CaMoO4 (P2/c) by GW (G0W0@HSE06) -> calculated bandgap 5.3 eV; vs lab value: CaMoO4 (I41/a): band gap = 3.87 eV (powder, optical band gap)